rhombohedral lutetium yttrium aluminum oxide (Lu<sub>2</sub>YAlO<sub>6</sub>) (R-3); HSE06; calculated band gap: 5.63 eV
MgCdHg2S4 (P4mm); r2SCAN; volume: 20.3 Å³/atom
monoclinic titanium platinum nickel germanide (Ti<sub>5</sub>Pt<sub>3</sub>Ni<sub>2</sub>Ge<sub>5</sub>) (C2), at 5 GPa; HSE06; calculated band gap: 1.08 eV
rhombohedral Al<sub>5</sub>B<sub>2</sub>P<sub>7</sub> (R3m); HSE06; density: 2.472 g/cm³; mean distance to the nearest neighbour: 2.194 Å; lattice constant a: 3.677 Å; lattice constant c: 64.25 Å; mean distance from the B site to its 4 nearest neighbours: 2.148 Å
Cd3Mg2Se4Te (R3m); r2SCAN; bulk modulus: 48 GPa
triclinic Cu<sub>2</sub>SSe<sub>3</sub>ZnZr (P1); r2SCAN; electron effective mass: 0.60 m_e
tetragonal lanthanum cobalt germanide (LaCoGe) (P4/nmm), (001) in-plane biaxial strain of -0.75%; r2SCAN (remark: doubtful: it relaxed to a cell whose proportions differ from the given one's by over 8%); volume: 20.9 Å³/atom [experiment: unstrained LaCoGe (P4/nmm): volume = 20.60 Å³/atom (diffraction)]
orthorhombic ordered Sn<sub>0.75</sub>Si<sub>0.25</sub>O<sub>2</sub> (C222); DD-RSH-CAM; calculated band gap: 5.32 eV
monoclinic gallium oxide (Ga<sub>2</sub>O<sub>3</sub>) (C2/m); HSE06; calculated band gap: 2.96 eV [experiment: Ga2O3 (β, C2/m): band gap = 4.7 eV (approximate)]
Sc3Pt4Zn2 (C2/m); PET-OMat-S (machine-learned potential); shear modulus (Hill average): 33.34 GPa; Young's modulus (Hill average): 91.15 GPa; Poisson's ratio (Hill average): 0.367; longitudinal speed of sound in a polycrystal: 3.773 km/s; transverse speed of sound in a polycrystal: 1.730 km/s; elastic Debye temperature: 224.3 K
tetragonal hafnium zirconium nitride (Hf<sub>4</sub>ZrN<sub>4</sub>) (I4/m), (001) in-plane biaxial strain of -1.5%; PET-MAD-S 1.6 (machine-learned potential); energy relative to the unstrained cell: 9.610 meV/atom; mean in-plane stress, positive in tension: -8.170 GPa
trigonal CMg<sub>2</sub>NSn<sub>4</sub> (P-3m1); HSE06; density of states within about 0.2 eV of the Fermi level: 0.379 states/eV per atom